Calculated properties

formula	symmetry	case	theory	remark	result	measured
orthorhombic Li₂TiO₃ (lithium metatitanate)	Immm, No. 71	-	PBEsol	-	a 2.907 Å; lattice parameter b 3.944 Å; lattice parameter c 8.888 Å; crystallographic density D_x 3.577 g/cc; avg. NN distance r_NN 1.971 Å; smallest interatomic separation 1.964 Å	Li2TiO3 (C2/c): density 3.42 g/cm³
cubic intermetallic LiPd₂Cu	Fm3̄m, No. 225	iron incorporated on the palladium sublattice (Fe_Pd), substitution level 1/16	PBE	-	a 6.000 Å; ⟨d⟩ from the doped site to its 8 NNs 2.621 Å; volumetric strain based on volume per atom -0.469 %	-
zinc-blende magnesium selenide	F4̄3m, No. 216	-	GW (G₀W₀@PBE)	-	calculated bandgap energy 3.94 eV	band gap 4.05 eV (zinc blende, 300 K)
tetragonal SnGeTe₂	P4/mmm, No. 123	(110)-oriented surface, 12.2 Å slab	r2SCAN	-	calculated minimum direct energy gap 0.490 eV	-
InGaAlN3	Cm	-	HSE06@PBE	-	calculated minimum direct energy gap 2.428 eV	-
rhombohedral InGa₄P₂As₃	R3m, No. 160	-	SevenNet-0+D3(BJ) (machine-learned potential)	-	elastic stiffness coefficient c44 21.17 GPa; ν_H 0.334; calculated Vickers hardness (empirical relation) 3.766 GPa	-
corundum-type gallia	-	(0001)-oriented surface, 4.5 Å slab	HSE06@PBE	-	calculated bandgap energy 3.89 eV	bulk Ga2O3 (α, corundum, R-3c): band gap 5.1 eV
B20 nickel monosilicide	P2₁3, No. 198	(001)-oriented surface, 9.0 Å slab	MACE-MPA-0 (machine-learned potential)	-	surface formation energy 1.24 J/m^2	-
WMo₂S₂Se₄	-	neutral molybdenum vacancy (V_Mo) (next to 6 Se) in a sheet, 27-atom host supercell	LDA	doubtful: the moment doesn't fit the electron count, so bands are partly filled on this k-mesh	calculated maximum bandgap in the neighbourhood of the Fermi energy 0.596 eV; calculated gap between the highest occupied and lowest unoccupied levels 0.000 eV	-
InS (indium(II) sulfide)	-	2D sheet	LDA	-	ionisation energy 6.55 eV	-
orthorhombic intermetallic CaZrGa₂Pb₂	Amm2, No. 38	-	PET-MAD-S 1.6 (machine-learned potential)	-	formation enthalpy -0.32 eV atom⁻¹	-
orthorhombic barium strontium lead oxide (BaSrPb₂O₆)	Imm2, No. 44	-	LDA	-	m_e* 0.43 mₑ	-
CuPt-ordered InAlP2	R3m	(11-20) surface, 10.0 Å film	PBE	-	ionisation energy 5.45 eV	-
PtSSe	-	neutral sulfur-on-selenium antisite defect (S_Se) in a sheet, 36-atom cell, chemical potentials of the pure elements	PBEsol	-	formation energy E_f -0.14 eV	-
MgZn3Te4	Pmm2	Cd substituting for Zn (site 2 of 2), 1 in 12	PBE	-	calculated maximum bandgap in the neighbourhood of the Fermi energy 1.263 eV; calculated gap between the highest occupied and lowest unoccupied levels 1.263 eV	undoped MgZn3Te4 (alloy, F-43m): band gap 2.4 eV (UV-vis-NIR transmittance)
rhombohedral SiGe	R3m, No. 160	neutral native germanium interstitial (Geᵢ), 32-site supercell, μ_Ge at the Ge-rich limit	PBEsol	doubtful	formation energy E_f 3.12 eV	-
HfNbGe2O8	P422	-	AM05	doubtful: it includes the strain energy of another functional's geometry	formation enthalpy -2.27 eV atom⁻¹	-
monoclinic HfZrCoNi₃Si₄	P2, No. 3	-	r2SCAN	-	calculated bandgap energy 0.00 eV	-
Ni3Cl5Br	Cm	-	rev-vdW-DF2	-	formation enthalpy -0.73 eV atom⁻¹	-
monoclinic SnSSe	Cm, No. 8	2D sheet, 1 ML	r2SCAN+rVV10	doubtful	ionisation energy 6.38 eV	-
orthorhombic manganese cobalt boride (MnCoB₄)	Pmm2, No. 25	ruthenium incorporated on the cobalt sublattice (Ru_Co), substitution level 1/4	PBE	-	density of states N(E) averaged over approximately E_F ± 0.4 eV 0.306 states/eV per atom	-
rock-salt yttrium mononitride	-	(001)-oriented surface, 7.4 Å slab	PET-OMAD-S+D3(BJ) (machine-learned potential)	-	surface formation energy 1.66 J/m^2	-
rhombohedral hafnium zirconium sulfide (Hf₂ZrS₆)	R3̄, No. 148	-	r2SCAN+rVV10	-	calculated bandgap energy 1.07 eV	-
tetragonal K₂Ag₂SeTe	P4mm, No. 99	neutral native potassium interstitial (Kᵢ), 24-atom cell, chemical potentials of the pure elements	PET-MAD-S 1.6 (machine-learned potential)	-	formation energy E_f 0.71 eV	-